Crystal	Space group	System	Theory	Remark	Result	lab value
Zr6Sc4C8SCl3 (0001) surface	P-3m1	slab: large	learned potential, on a structure that it relaxed and DFT didn't	-	H adsorption energy from a machine-learned potential (geometry optimized with that potential, not DFT) -0.49 eV; adsorption energy of OH predicted by a machine-learned interatomic potential on its own optimized structure, with no DFT optimization 1.16 eV; H adsorption energy minus OH adsorption energy from a machine-learned potential (geometry optimised with that potential, not DFT) -1.65 eV	-
MgRuS2O8	C2/m	-	hybrid DFT (HSE06)	-	ΔH_f -1.5 eV atom⁻¹	-
Pt7Hf6ScGe7	R3	-	DFT (r2SCAN)	-	K_0 148 GPa	-
AlBaSiO4F	P21/c	-	DFT (r2SCAN)	-	shear modulus μ 32 GPa; Young modulus 83 GPa	-
WP12O24	C2/m	-	hybrid DFT (HSE06)	-	theoretical band-gap energy 4.3 eV	-
Ti35PdN36	P4/mmm	-	DFT (r2SCAN)	-	magnetic moment per atom 0.0 μB per atom	-
bismuth indate	R3c	-	DFT (PBEsol)	-	atomic volume 14 Å3/atom	BiInO3 (Pna21): volume = 13.99 Å³/atom (diffraction)
Nb3C2S2	P-3m1	-	DFT (r2SCAN)	-	K_0 74 GPa	-
Rb2Mg3Mo6O16	P-3m1	-	DFT (r2SCAN)	-	shear modulus μ 54 GPa; Young modulus 140 GPa	-
spinel magnesium indium oxide	Fd-3m	-	DFT (r2SCAN)	-	ΔH_f -2.1 eV atom⁻¹	-
aluminium tantalate	C2/m	-	DD-RSH-CAM with spin-orbit coupling	-	theoretical energy by which the lowest direct gap exceeds the band gap with the DD-RSH-CAM functional 0.33 eV	-
CsPtCu5P2	P4/mmm	-	DFT (PBEsol)	-	ΔH_f -0.2 eV atom⁻¹	-
PbBaO2	C2/c	-	DFT (r2SCAN)	-	magnetic moment per atom 0.0 μB per atom	-
Na3LuY2(P2S6)3	P21	-	DFT (r2SCAN)	-	r2SCAN high-frequency relative permittivity 5.34	-
VBO4	I-4	-	DFT (r2SCAN)	-	theoretical density 2.49 g/cm3; energy relative to competing phases 15 meV per atom; cohesive energy (E_coh) 6.19 eV atom⁻¹	-
Ni9ZnO10 (2-21) surface	P-1	-	r2SCAN+U	-	ionization energy 5.2 eV	-
Pd7Se4	P21212	-	DFT (r2SCAN)	-	magnetic moment per atom 0.0 μB per atom	-
Rh3InTe2S3	Pca21	-	r2SCAN+rVV10	-	atomic volume 19 Å3/atom	-
Al2BiLaO6	Imm2	-	HSE06 (on a learned potential's structures, which DFT didn't relax again where its forces were small, with any size correction from that potential's own relaxations, and in HSE06's lattice)	here with no correction for the supercell's size	HSE06-calculated migration energy E_m of Cu_i along the easiest route 2.15 eV	-
Pb2SeS	Amm2	-	r2SCAN+rVV10	-	magnetic moment per atom 0.0 μB per atom	-
ZrS2	Pnma	-	r2SCAN+rVV10	-	K_0 39 GPa	ZrS2 (P-3m1): bulk modulus = 32.7 GPa (powder, synchrotron XRD without pressure medium)
AlMg2Ca2LiN4	C2/m	-	DFT (r2SCAN)	-	r2SCAN high-frequency relative permittivity 5.05	-
wurtzite indium(III) arsenide	-	-	the study of doping limits (r2SCAN+rVV10, against HSE06's band edges)	-	p-type doping limit above the VBM -0.78 eV; E_C − E_F at the n-type doping limit -1.16 eV	-
BeZnTe2	R3m	-	r2SCAN+rVV10	-	atomic volume 25 Å3/atom	-
Ta6In3C4	R3m	-	DFT (r2SCAN)	-	theoretical density 12.33 g/cm3; energy relative to competing phases 21 meV per atom; cohesive energy (E_coh) 7.09 eV atom⁻¹; density of states at the Fermi level 0.25 per eV per atom	-
Cu12Al13SiO27F	Pm	-	r2SCAN+U+rVV10	-	atomic volume 10 Å3/atom	-
rocksalt scandium phosphide	Fm-3m	-	hybrid DFT (HSE06)	-	theoretical band-gap energy 0.0 eV	band gap = 1.1 eV
Pt4Hf3ScGe4 (110) surface	P-43m	-	RPBE	-	ΔE_ads(OH) at the RPBE level -1.79 eV; ΔE_ads(CO) at the RPBE level -1.37 eV; E_ads(OH) − E_ads(CO) (RPBE) -0.42 eV	-
Ti5GeN4	R-3m	-	DFT (r2SCAN)	-	ΔH_f -1.7 eV atom⁻¹	-
GaCaN	P4/nmm	neutral nitrogen vacancy (V_N), N-rich	r2SCAN+rVV10	-	formation energy E_f 1.6 eV	-
NiCo (01-15) surface	R-3m	-	DFT (r2SCAN)	-	surface formation energy 2.3 J/m2	-
SnMgLa (101) surface	Pnma	-	DFT (r2SCAN)	-	electron work function 2.9 eV	-